Simulation summary

| Crystal | Space group | Case | Method | Remark | Result | measured |
|---|---|---|---|---|---|---|
| ferroelectric Pca21-phase ZrO$_2$ with uncompensated V_O (4.69% of O sites) | - | stress-free, Zr32O61 cell | DFT-LDA | not checked against measurements | a-axis lattice parameter 5.212 Å; b lattice parameter 5.019 Å; cell parameter c 4.996 Å | - |
| HfO$_2$ (polar orthorhombic Pca2₁) doped with Y on 6.25% of the cation sublattice and charge-balanced by vacancies on 1.56% of O sites | - | (001) film at -1% biaxial strain, one quasi-random Hf30Y2O63 cell | r2SCAN+rVV10 | not checked against measurements | a-axis lattice parameter 5.192 Å; b lattice parameter 4.984 Å; cell parameter c 5.106 Å | - |
| polar orthorhombic (Pca21) ZrO2 with Ti on 12.5% of the cation sites | - | (001) film at 0% biaxial strain, one quasi-random Zr28Ti4O64 cell | DFT-LDA | not checked against measurements | a-axis lattice parameter 5.186 Å; b lattice parameter 4.971 Å; cell parameter c 4.999 Å | - |
| Ru | #194 | under a constant hydrostatic tension of 2 GPa | DFT (PBEsol) | - | a-axis length 2.697 Å; cell parameter along the c axis 4.254 Å | - |
| ZrO$_2$ (polar orthorhombic Pca2₁) doped with La on 6.25% of the cation sublattice and charge-balanced by vacancies on 1.56% of O sites | - | (001) film at -1% biaxial strain, one quasi-random Zr30La2O63 cell | DFT (r2SCAN) | not checked against measurements | a-axis lattice parameter 5.264 Å; b lattice parameter 5.048 Å; cell parameter c 5.177 Å | - |
| HfO$_2$ (polar orthorhombic Pca2₁) doped with Ba on 3.12% of the cation sublattice and charge-balanced by vacancies on 1.56% of O sites | - | (001) film at +3% biaxial strain, one quasi-random Hf31BaO63 cell | DFT-LDA | not checked against measurements | a-axis lattice parameter 5.358 Å; b lattice parameter 5.128 Å; cell parameter c 4.934 Å | - |
| intermetallic Li$_{13}$Sn$_5$ | #164 | - | DFT (r2SCAN) | - | a-axis length 4.685 Å; cell parameter along the c axis 17.054 Å | a = 4.7, c = 17.12 Å (diffraction) |
| neodymium-doped zinc blende GaN, 33.3 at.% on the cation sublattice | - | stress-free, one quasi-random Ga32Nd16N48 cell | DFT-LDA | not checked against measurements | a-axis lattice parameter 4.749 Å | - |